First-principles data

* MnCaSi (space group P4/nmm), +0.75% uniaxial strain parallel to [001]: PBE DOS near EF (about ±0.2 eV) 0.718 states/eV per atom, spin polarization ratio near the Fermi energy -13.53 %, largest local magnetic moment (spin contribution) 2.059 Bohr magnetons; vs expt.: unstrained MnCaSi (P4/nmm): ordered moment 3.27 μB (powder, for Mn, neutron diffraction)
* PbSi₄C₇ (space group P-6), +1.5% strain along [1-100], no Poisson relaxation: PBE+D3(BJ) mean nearest-neighbor separation 1.709 angstrom, minimum first-shell coordination distance d_min of C 1.444 angstrom, maximum first-shell bond length around carbon 1.815 angstrom
* AgP2BiSe6, sheet: PBE lattice constant a 6.748 angstrom, mean nearest-neighbor separation 2.348 angstrom, thickness excluding van der Waals radii 3.586 angstrom
* Ti₂CaO₄ (space group Cmcm): PBEsol+U DOS near EF (about ±0.4 eV) 0.366 states/eV per atom
* WHfO₅ (space group I4mm), at 1.5 GPa: PW91 calculated lowest direct band-gap energy E_dir 1.581 eV
* SnCdO₂ (space group P4/nmm): HSEsol calculated lowest direct band-gap energy E_dir 1.932 eV
* ordered Ga₀.₅Al₀.₅Bi (space group R3m): PBE volume per atom 33.9 Å³ per atom
* Re3Ir (space group I4/mmm), +2% biaxial strain in the (001) plane, other dimensions held: r2SCAN mean nearest-neighbor separation 2.768 angstrom, minimum first-shell coordination distance d_min of Ir 2.768 angstrom, maximum first-shell bond length around iridium 2.795 angstrom
* WVNbS₈ (space group Cm), at 3 GPa: r2SCAN+D3(BJ) lattice constant a 22.42 angstrom, b-axis lattice constant 4.402 angstrom, c 5.460 angstrom, crystal density 3.600 g/cm^3, mean nearest-neighbor separation 2.179 angstrom, minimum first-shell coordination distance d_min of V 1.997 angstrom
* ordered Hf₀.₅Zr₀.₅S₂ (space group P-3m1), ε_biax = +4.5% in the (0001) plane: PBE+D3(BJ) (remark: without LO-TO splitting) highest optical phonon frequency at Γ 311 cm⁻¹
* Ti2NbN3 (space group C2/m), -3% biaxial strain in the (001) plane: PBE DOS near EF (about ±0.4 eV) 0.420 states/eV per atom
* AlGaO₃ (space group R3m): PBEsol lattice constant a 3.076 angstrom, c 17.54 angstrom, crystal density 5.013 g/cm^3, mean nearest-neighbor separation 1.888 angstrom, minimum first-shell coordination distance d_min of O 1.776 angstrom, maximum first-shell bond length around oxygen 2.041 angstrom
* chalcopyrite lithium aluminum ditelluride: PBE crystal density 3.911 g/cm^3, mean nearest-neighbor separation 2.682 angstrom, lattice constant a 6.418 angstrom, c 11.92 angstrom, average of the 4 shortest interatomic distances from the Al site 2.648 angstrom; vs expt.: a = 6.351, c = 11.691 Å
* ordered AgCl₀.₂₅I₀.₇₅ (space group P3m1): PET-MAD-S 1.6+D3(BJ) (machine-learned potential) volume per atom 30.1 Å³ per atom
* TiSiO4 (space group Cmmm): PBE bulk modulus 236 GPa
* WSSe (space group P3m1), +1.5% uniaxial strain parallel to [11-20]: PBE+D3(BJ) electron effective mass m* 0.44 m_e
* zinc monosulfide (ZnS) (space group P6₃/mmc), fixed NiS cell: HSE03 calculated band gap Eg 1.61 eV; vs expt.: unstrained ZnS (phase not stated): band gap 3.54 eV (298 K)
* metallic silver (Ag): GFN1-xTB (tight binding) G_Hill 23.27 GPa, Young's modulus E in the Hill approximation 65.29 GPa, c11 131.7 GPa, c12 102.5 GPa, c44 31.78 GPa, Poisson's ratio (Hill) 0.403; vs expt.: shear modulus 28 GPa (single crystal), Young's modulus 76 GPa (fcc, annealed), C11 120 GPa (fcc, single crystal, 298 K), C12 93.67 GPa (fcc, single crystal, 300 K), C44 46.4 GPa (single crystal, 300 K, ultrasonic pulse-echo), Poisson's ratio 0.37 (fcc, 298 K)
* ordered CuIn₀.₅Al₀.₅O₂ (space group P-3m1), fixed Cu₂GaAlO₄ cell: PBEsol calculated band gap Eg 0.90 eV
* Mn2PCl (space group P4mm), on the lattice of Mn2AsCl: rev-vdW-DF2 largest local magnetic moment (spin contribution) 3.440 Bohr magnetons
* Nb2CSb MAX phase (space group P63/mmc): PBEsol ΔEf -0.50 eV per atom
* ordered Ta₀.₅Nb₀.₅WS₂Se₂ (space group P-6m2): PBE+D3(BJ) calculated band gap Eg 0.00 eV
* hexagonal GeSb4Te7 (space group P-3m1): r2SCAN+rVV10 frequency of the lowest Γ-point optical mode (negative values denote imaginary frequencies) 11.71 cm⁻¹
* ferroelectric orthorhombic hafnium(IV) oxide, -2% uniaxial strain parallel to [100]: PET-MAD-S 1.6 (machine-learned potential) volume per atom 11.0 Å³ per atom; vs expt.: unstrained HfO2 (P21/c): volume 11.53 Å³/atom (diffraction)